r²SCAN gives 10H-ZnS (P63mc) (+0.8% biaxial strain in the (0001) plane) a calculated bandgap energy of 2.65 eV. Experiment gives unstrained ZnS (sphalerite, F-43m) a band gap of 3.6 eV.
GGA-PBEsol predicts that TiNb4Ru5 (P4/mmm) (+3.6% shear strain between [001] and [100]) has an average DOS within approximately ±0.2 eV of the Fermi level of 0.986 states/eV per atom, an energy difference ΔE with respect to the unstrained lattice of 3.915 meV/atom and a shear stress of 2.392 GPa.
LDA predicts that Mn3PO7 (R3m) has a V/N of 11.1 Å^3/atom.
GGA-PBE predicts that CoPtPdMn (Pmmm, No. 47) (remark: not the ground state) has a V/N of 14.0 Å^3/atom.
GGA-PBEsol gives rock-salt TiC (Fm-3m) (at 3 GPa) (remark: without LO-TO splitting) a highest Γ-point phonon frequency of 553 cm^-1.
PBE+D3(BJ) gives ordered In0.25Ga0.75Se0.5S0.5 (P3m1, No. 156) (+1.5% uniaxial strain along [1-100]) (remark: without LO-TO splitting) a highest Γ-point phonon frequency of 317 cm^-1.
CHGNet 0.3.0 (machine-learned potential) gives calcite LuBO3 (R-3c) (-1% biaxial strain in the (0001) plane) a V/N of 11.2 Å^3/atom. In the lab, unstrained LuBO3 (R-3c) shows a volume of 11.31 Å³/atom (diffraction).
rSCAN gives ordered Ge0.5Si0.5O2 (C2, No. 5) a calculated bandgap energy of 4.90 eV.
GGA-PBEsol gives NiTi2 (Fm-3m, No. 225) (on the lattice of NiCu2) a calculated bandgap energy of 0.00 eV.
GGA-PBE predicts that ZrNbN2 (P-6m2, No. 187) (remark: doubtful) has a heat of formation of -1.41 eV/atom.
GGA-PBEsol gives CoCu3Sn4 (P3m1) (on the lattice of CoCu3In4) a total magnetic moment per atom of 0.10 Bohr magnetons per atom.
LDA predicts that PtRuNi2Si4 (Pm, No. 6) has a V/N of 12.8 Å^3/atom.
GW (G₀W₀@PBE) predicts that RbO3Br (R3m) has a calculated bandgap energy of 6.76 eV.
GGA-PBE gives KGdCr2O6 (P4/mmm, No. 123) (-4.5% biaxial strain in the (001) plane) a unit-cell edge length a of 3.692 Å, a lattice parameter c of 7.822 Å, a mass density of 6.174 g/cm^3, a mean distance to the closest neighbouring atom of 2.027 Å, a min. Cr–1NN distance of 1.865 Å and a longest Cr bond length in the first coordination shell of 2.038 Å.
LDA predicts that Ga4PAsSb2 (I-4) has a unit-cell edge length a of 5.785 Å, a lattice parameter c of 11.50 Å, a mass density of 5.423 g/cm^3 and a mean distance to the closest neighbouring atom of 2.432 Å.
LDA gives ordered Ga0.5In0.5As0.5Sb0.5 (R3m, No. 160) a heat of formation of -0.17 eV/atom.
r2SCAN+rVV10 predicts that yavapaiite-type BaMoP2O8 (-0.8% biaxial strain in the (001) plane) (remark: doubtful) has an average DOS within approximately ±0.4 eV of the Fermi level of 0.216 states/eV per atom and a spin polarisation of the electronic states near the Fermi level of 100 %.
GGA-PBEsol predicts that double perovskite strontium magnesium tungstate (I4/m, No. 87) (-0.8% uniaxial strain along [001]) (remark: doubtful) has a harmonic average of the effective mass of holes over crystal directions of 1.869 m_e.
GGA-PBE gives a freestanding sheet of ordered Sb2Se2.5S0.5 an E_vac − E_VBM of 5.73 eV.
LDA gives cassiterite (stannic oxide) (+1.5% uniaxial strain along [001]) a m_e* of 0.17 m_e. When unstrained SnO2 (P42/mnm) is measured, the electron mass is 0.3 m_e (density-of-states).
GGA-PBE predicts that smithsonite (zinc carbonate) (+3% biaxial strain in the (10-10) plane) has a harmonic average of the effective mass of holes over crystal directions of 1.619 m_e, an energy difference ΔE with respect to the unstrained lattice of 8.674 meV/atom and a mean in-plane stress (negative in compression) of 4.596 GPa.
PET-OMat-S (machine-learned potential) predicts that a freestanding sheet of ordered Sn0.5Ge0.5Sb2Te4 (+1.6% uniaxial strain in its plane, at right angles to a shortest lattice vector, other dimensions held) has an energy difference ΔE with respect to the unstrained lattice of 1.012 meV/atom and an in-plane uniaxial stress (+ tensile, − compressive) of 0.842 N/m.
GGA-PBEsol gives TiMo4 (R-3m, No. 166) (at 2 GPa) an average DOS within approximately ±0.2 eV of the Fermi level of 0.896 states/eV per atom.
HSE predicts that TiGeSi2O8 (Immm, No. 71) (+1% biaxial strain in the (100) plane) has a calculated minimum direct band gap of 3.451 eV.
GGA-PBE predicts that ordered VSSe0.5Te0.5 (P3m1, No. 156) has a total magnetic moment per atom of 0.28 Bohr magnetons per atom.
optB88-vdW predicts that ordered PbTe0.5S0.5 (Ima2, No. 46) (on the lattice of Hg2TeS) has a calculated bandgap energy of 0.00 eV.
GGA-PBEsol gives KAlTe2 (I4/mcm, No. 140) (-2% biaxial strain in the (001) plane) a unit-cell edge length a of 8.335 Å, a lattice parameter c of 6.945 Å, a mass density of 4.424 g/cm^3, a mean distance to the closest neighbouring atom of 2.856 Å, a min. Al–1NN distance of 2.651 Å and a longest Al bond length in the first coordination shell of 2.651 Å.
PET-OMat-S (machine-learned potential) gives Fe3CoPt3Ni5 (Pmm2, No. 25) (+3% biaxial strain in the (001) plane, other dimensions held) an energy difference ΔE with respect to the unstrained lattice of 26.73 meV/atom and a mean in-plane stress (negative in compression) of 10.89 GPa.
PET-OMAD-S (machine-learned potential) gives Mg2AsH (P4/mmm, No. 123) (remark: without LO-TO splitting) a highest Γ-point phonon frequency of 885 cm^-1.
rev-vdW-DF2 gives thortveitite-type indium germanate (C2/m, No. 12) (+1.6% uniaxial strain along [100], other dimensions held) a calculated bandgap energy of 1.63 eV. Measurements on unstrained In2Ge2O7 (C2/m) find a band gap of 4.43 eV.
PET-MAD-S 1.6 (machine-learned potential) predicts that ZrP2S6 (Fdd2, No. 43) (+1.2% biaxial strain in the (100) plane) has an energy difference ΔE with respect to the unstrained lattice of 0.910 meV/atom and a mean in-plane stress (negative in compression) of 0.435 GPa.
GGA-PBEsol gives rhombohedral FeF3 (R-3c) (remark: not the ground state) a largest single-site spin moment (m_max) of 3.951 μB. In the lab, FeF3 (R-3c) shows an ordered moment of 4.45 μB (rhombohedral, for Fe, neutron diffraction).